Crystal & Symmetry & Method & R2SCAN gap without the coupling [eV] & measured \\
\hline
ZrSnCl6 & R-3 & r²SCAN & 2.44 & - \\
ZnBa2SbAs & P21/m & r²SCAN & 0.58 & - \\
C14H17NO3 & P-1 & r²SCAN & 2.57 & - \\
C24H12 & P21/c & r²SCAN & 2.51 & C24H12 (P21/c): optical gap 2.8 eV (film, 100 nm, electron energy-loss spectroscopy) \\
C12H18N8O2 & P-1 & r²SCAN & 4.10 & - \\
Sc2Zn2O5 & R3m & r²SCAN & 3.04 & - \\
La(CO3)(OH) & P212121 & r²SCAN & 5.53 & - \\
K3Sb7O9S3 & P63 & r²SCAN & 2.11 & optical gap 2.29 eV (cetineite, single crystal, 298 K, optical absorption threshold) \\
SrSbS3 & C2/m & r²SCAN & 0.73 & - \\
Sc2CF2 & R-3m & r²SCAN & 1.23 & - \\
LaMo2O7F & P2/c & r²SCAN & 3.55 & - \\
YRbPo2 & R-3m & r²SCAN & 1.43 & - \\
BiBa3Sb & P21/c & r²SCAN & 0.70 & - \\
AgC3O5N5 & P21/c & r²SCAN & 1.49 & - \\
MgLi4N3H3 & Imm2 & r²SCAN & 3.35 & - \\
Na2AgAcCl6 & R3 & r²SCAN & 4.20 & - \\
Y2GeO5 & P21/c & r²SCAN & 4.61 & - \\
Mo3Lu2O12 & C2/c & r²SCAN & 3.49 & - \\
KZn4P3O12 & Pccn & r²SCAN & 4.24 & - \\
La2OS2 & Ibam & r²SCAN & 1.45 & - \\
MgCa2Sb2 & Cmc21 & r²SCAN & 0.83 & - \\
Na3(NO3)(SO4)·H2O & P21/m & r²SCAN & 3.82 & - \\
Mg7CaSi8O24 & P1 & r²SCAN & 5.65 & - \\
BaSr2Te3 & P-3m1 & r²SCAN & 2.01 & - \\
Sn4O(PO4)2 & P21/c & r²SCAN & 3.55 & - \\
LaSe2Br2 & P-1 & r²SCAN & 0.79 & - \\
Ag2CdSiTe2Se2 & C2 & r²SCAN & 0.84 & - \\
GaCs3Te3 & C2/m & r²SCAN & 1.95 & - \\
Mg3N2 & P63/mmc & r²SCAN & 1.94 & Mg3N2 (Ia-3): band gap 2.8 eV \\
CaHClF2 & P21/m & r²SCAN & 6.43 & - \\
LaPtF7 & P21/c & r²SCAN & 3.11 & - \\
ordered ZnSe0.75S0.25 & R3m & r²SCAN & 1.91 & - \\